Formula & Space group & System & Theory & Remark & Speed of sound (longitudinal, polycrystalline) [km/s] & Transverse sound velocity v$_{t}$ of the polycrystalline aggregate [km/s] & θ$_{D}$^el [K] & lab value \\
\hline
NaLiTa$_{2}$O$_{6}$ & Fm$\bar{3}$m, cubic & at 2.5 GPa & PET-OMat-S (machine-learned potential) & - & 7.314 & 4.064 & 582.9 & - \\
laurite (ruthenium disulphide) & - & - & PET-OMat-S (machine-learned potential) & - & 7.188 & 4.312 & 575.5 & - \\
Li$_{3}$VS$_{4}$ & P$\bar{4}$3m, cubic & - & PET-OMat-S (machine-learned potential) & - & 3.493 & 1.870 & 208.6 & - \\
AuInSn & F$\bar{4}$3m, cubic & - & PET-OMat-S (machine-learned potential) & - & 2.746 & 1.261 & 143.7 & - \\
B1 cadmium(II) sulfide & - & - & DFT (LDA) & - & 4.826 & 2.522 & 313.6 & CdS (P63mc): longitudinal speed of sound 4.47 km/s, Debye temperature 215 K (from elastic constants, low-temperature limit, T = 0); CdS (wurtzite, P63mc): transverse speed of sound 1.84 km/s \\
KLaHf2O6 & Fm-3m & - & MACE-MPA-0 (machine-learned potential) & - & 6.219 & 3.513 & 482.5 & - \\
B20 CoSi & P213 & - & PET-OMAD-S (machine-learned potential) & - & 7.503 & 4.183 & 632.5 & Debye temperature 625 K (single crystal, from elastic constants, from measured low-temperature elastic constants) \\
Sc$_{3}$GaSi & Pm$\bar{3}$m, cubic & - & PET-OMAD-S (machine-learned potential) & - & 5.868 & 3.467 & 398.2 & - \\
NaAg$_{2}$ & Fd$\bar{3}$m, cubic & at 2.5 GPa & MACE-MPA-0 (machine-learned potential) & - & 3.623 & 1.922 & 232.5 & NaAg2 (Fd-3m) at ambient pressure: Debye temperature 233 K (polycrystal, calorimetric, low-temperature heat capacity) \\
ZnSn$_{3}$Te$_{4}$ & Pm$\bar{3}$m, cubic & - & DFT-PBE & - & 3.458 & 1.986 & 209.5 & - \\
NiTi$_{2}$ & Fm$\bar{3}$m, cubic & - & PET-OMat-S (machine-learned potential) & - & 5.024 & 1.429 & 190.1 & - \\
Co$_{2}$PtNi & P4/mmm, tetragonal & - & RPBE & - & 5.149 & 2.816 & 402.5 & - \\
L12 Ni3Pd & Pm-3m & - & SevenNet-l3i5 (machine-learned potential) & - & 5.271 & 2.543 & 370.3 & - \\
TaNb & Pm-3m & at 4 GPa & PET-OMat-S (machine-learned potential) & - & 4.163 & 1.279 & 165.9 & TaNb (alloy, Im-3m) at ambient pressure: Debye temperature 239 K (calorimetric, T³ term of normal-state heat capacity) \\
LuYOsAu & F$\bar{4}$3m, cubic & - & PET-MAD-S 1.6 (machine-learned potential) & - & 3.460 & 1.675 & 204.5 & - \\
TaSTe & F$\bar{4}$3m, cubic & - & CHGNet 0.3.0 (machine-learned potential) & doubtful: the cell is unstable against strain in DFT & 2.026 & 0.797 & 90.32 & - \\